SG4 predicts that Rh1 Ti2 (space group I4/mmm, no. 139) has a V/N of 14.9 A^3/atom.
Measurements on unstrained MgO (Fm-3m) find a volume of 9.34 Å³/atom (300 K, diffraction). r2SCAN meta-GGA gives MgO (magnesium oxide) (space group Fm-3m, no. 225) (+0.8% uniaxial strain along [110]) a V/N of 9.3 A^3/atom.
r2SCAN meta-GGA predicts that Ag3 As1 Se4 (space group P-43m, no. 215) (-1.6% biaxial strain in the (111) plane) has a V/N of 25.8 A^3/atom.
HSE03 predicts that Pt8 Sn1 (space group I4/mmm, no. 139) has a V/N of 15.6 A^3/atom.